Within HSE06, GeSe₄SrZn (Ama2, no. 40) is found to have a calculated energy gap of 2.46 eV. BaGeK₂SSe₃ (P1, no. 1) (at the lattice parameters of BaAg₂GeSSe₃) was studied in r2SCANh, where its calculated energy gap equals 2.49 eV. Within GGA-PBEsol, Al₂GaN₄Y (C2/m, no. 12) (at the lattice parameters of InGaAl₂N₄) is found to have a calculated energy gap of 1.73 eV. Within LDA, TiRuIr2 (P4/mmm) is found to have a calculated energy gap of 0.00 eV. Mg₅PbSSe₅ (R3, no. 146) was studied in B3LYP, where its calculated energy gap equals 2.76 eV. Within mTASK, β-molybdenum disilicide (P6₂22, no. 180) (-1.5% strain along [112̄0], no Poisson relaxation) is found to have a calculated energy gap of 0.22 eV. AsGa₄In₃P₆ (Cm, no. 8) ((100) in-plane biaxial strain of -2.25%, no out-of-plane cell relaxation) was studied in HSE06, where its calculated energy gap equals 2.04 eV. Within HSE06, Bi₄CsK₂RbSr₄ (I4mm, no. 107) ((001) in-plane biaxial strain of +1.6%, no out-of-plane cell relaxation) is found to have a calculated energy gap of 1.03 eV. Within HSE06, Ag₅Mo₂Rh (Amm2, no. 38) is found to have a calculated energy gap of 0.00 eV. C10H7F2N3O (P-1) (at 1.5 GPa) was studied in HSE03, where its calculated energy gap equals 3.91 eV. Within rev-vdW-DF2, Hf₂S₂Se₄Ta (Cm, no. 8) is found to have a calculated energy gap of 0.00 eV. Within HSE06, Co4Pt4Ni (I4/mmm) is found to have a calculated energy gap of 0.00 eV. GeSnO4 (C2) (at 2.5 GPa) was studied in HSE06@PBE, where its calculated energy gap equals 3.11 eV. Within HISS+SOC, AlHf₂Zn (P4/mmm, no. 123) is found to have a calculated energy gap of 0.00 eV. Mn₅Pd (Amm2, no. 38) was studied in WC, where its calculated energy gap equals 0.00 eV. Mo₅N₃W (P3m1, no. 156) (+3% (0001) biaxial strain) was studied in GGA-PBEsol, where its calculated energy gap equals 0.00 eV. ClIP₂Zn₄ (R3̄m, no. 166) was studied in r²SCAN, where its calculated energy gap equals 0.00 eV. GaHf₄N₂Sc (P6̄m2, no. 187) was studied in GGA-PBEsol, where its calculated energy gap equals 0.00 eV. Within HSE06, spinel magnesium chromite (remark: not the ground state) is found to have a calculated energy gap of 4.13 eV. In the lab, MgCr2O4 (Fd-3m) shows a band gap of 3.1 eV (nanostructure). Within GW (G0W0@r2SCAN), perovskite strontium stannate (Pnma, no. 62) is found to have a calculated energy gap of 3.96 eV. When it is measured, the band gap is 4.0 eV (approximate value). Within HSE06+D3(BJ), Hf₂Se₆Ta (R3̄, no. 148) (-0.8% (0001) biaxial strain) is found to have a calculated energy gap of 0.00 eV. C₂N₂Te (Cmce, no. 64) (1.5 GPa) was studied in PBE0-1/3, where its calculated energy gap equals 5.44 eV. CrTi₅ (Cmmm, no. 65) ([001], [010] shear strain component = +1.5%) was studied in GGA-PBEsol, where its calculated energy gap equals 0.00 eV. Within PBE0, Ag₃Se₄V (P4̄2m, no. 111) is found to have a calculated energy gap of 1.62 eV.